First-principles data

compound  symmetry  case  experimental value  functional  remark  result
rhombohedral NiO  R-3m  -  shear modulus = 90.77 GPa (298 K, Voigt-Reuss-Hill average of measured pseudocubic elastic constants), Young's modulus = 231.9 GPa (single crystal, 298 K, Voigt-Reuss-Hill average of measured pseudocubic elastic constants)  PBE+U  -  modulus of rigidity (Hill average) 108.2 GPa; isotropic Young's modulus in the Voigt–Reuss–Hill (VRH) scheme 274.7 GPa; elastic stiffness c11 339.6 GPa; elastic stiffness c12 128.3 GPa; elastic stiffness c13 133.1 GPa; elastic stiffness c33 324.4 GPa
orthorhombic TiMnO2Br2  Pmm2  -  -  rev-vdW-DF2  -  maximum local spin moment 4.234 Bohr magnetons
rhombohedral PdCo3  R-3m  (0001) biaxial strain, ε = -3%  -  PBEsol  -  volume per atom 11.1 Å3/atom
trigonal Al4GaInN6  P3m1  at 2.5 GPa  -  PBEsol  -  lattice parameter a 3.171 Å; lattice parameter c 15.50 Å; theoretical density 4.631 g/cm^3; average distance from each atom to its closest neighbor 1.906 Å; shortest N nearest-neighbour distance 1.866 Å; distance from nitrogen to the furthest atom in its first coordination sphere 2.055 Å
rhombohedral Au3K3Sb2  R-3m  under uniaxial strain of -1.5% in the [0001] direction  -  PBE  -  strain-induced change in total energy 0.729 meV atom⁻¹; uniaxial stress (+ tensile, − compressive) -0.481 GPa
B2 NiAl  Pm-3m  at 4 GPa  NiAl (Pm-3m) at ambient pressure: volume = 11.96 Å³/atom (diffraction)  LDA  -  volume per atom 11.0 Å3/atom
monoclinic PtHfSe2Te2  P2/m  at 6 GPa  -  r²SCAN  -  calculated band gap 0.00 eV
clinoenstatite (MgSiO3)  P21/c  (010) biaxial strain, ε = +0.8%  -  PBEsol  doubtful  hole effective mass (harmonic mean over directions) 5.775 m0
tetragonal AlCuSiSe4  I-4  (001) biaxial strain, ε = +1.5%  -  PET-OMat-S (machine-learned potential)  -  volume per atom 23.6 Å3/atom
hexagonal MnRe3Hf9P  P63/mmc  -  -  PBE  -  magnetic moment per atom 0.05 μB/atom
Ga2PSb  P3m1  at 3 GPa  -  r²SCAN  -  density of states within about 0.2 eV of the Fermi energy 0.016 states/eV per atom
A15 V3Si  Pm-3n  (001) biaxial strain, ε = +0.5%  -  SevenNet-0 (machine-learned potential)  -  strain-induced change in total energy 0.519 meV atom⁻¹; mean in-plane stress σ∥ (positive = tensile) 1.264 GPa